## Th3P4-type zirconium(IV) nitride, (110)-plane biaxial strain: +0.5%
PET-OMat-S (machine-learned potential) results
total energy per atom referenced to zero strain: 0.606 meV atom⁻¹
average in-plane stress (tensile positive): 1.771 GPa

## Al4Pd5Sc [P4/mmm, no. 123]
r²SCAN results
e-ph resistivity at 300 K (I ∥ ab): 11.50 μΩ cm
phonon-limited electrical resistivity ρc at 300 K: 18.30 μΩ cm
λe-ph: 0.512
electronic mean free path at T = 300 K: 9.569 nm

## Cr4IrRh3 [I4/mmm]
HSE06 results
vt (polycrystal): 3.937 km s⁻¹
ΘD (elastic): 561.6 K

## Cu3S4Ti [I-42m, no. 121]
vdW-DF3-opt2 results
formation energy: -0.70 eV/atom

## BaCuInSn2 [Imm2, no. 44]
PET-MAD-S 1.6 (machine-learned potential) results
lowest ω_opt(Γ) (< 0 if imaginary): 59.34 cm⁻¹

## S (sulfur) [C2221, no. 20]
BEEF-vdW results
volume per atom: 30.8 Å^3/atom
experimental value: S (Fddd): volume 25.76 Å³/atom (298 K, diffraction)

## Rb2PdF3I [Amm2]
PBEsol results
remark: without LO-TO splitting
highest optical phonon frequency at Γ: 504 cm⁻¹

## Rb4SSe [P4/mmm, no. 123]
LDA results
lowest ω_opt(Γ) (< 0 if imaginary): 54.64 cm⁻¹
direction-averaged optical dielectric constant: 3.456
directionally averaged long-wavelength refractive index: 1.859
double refraction (ne − no): 0.001

## CuLaSi [P63/mmc, no. 194], -4.5% uniaxial deformation along [11-20]
PET-OMat-S (machine-learned potential) results
remark: without LO-TO splitting
highest optical phonon frequency at Γ: 302 cm⁻¹

## 4H-tin disulfide, +5.4% [0001]/[1-100] shear strain
PET-OMAD-S+D3(BJ) (machine-learned potential) results
remark: doubtful: it relaxed to a cell whose proportions differ from the given one's by over 8%
total energy per atom referenced to zero strain: 3.115 meV atom⁻¹
shear stress σs: 0.803 GPa

## Al4AsP7Sr6 [P1, no. 1]
PBEsol results
incompressibility: 54 GPa

## Ag2SnSeTe2 [Cmc21]
HSE06 results
me*: 0.08 m_e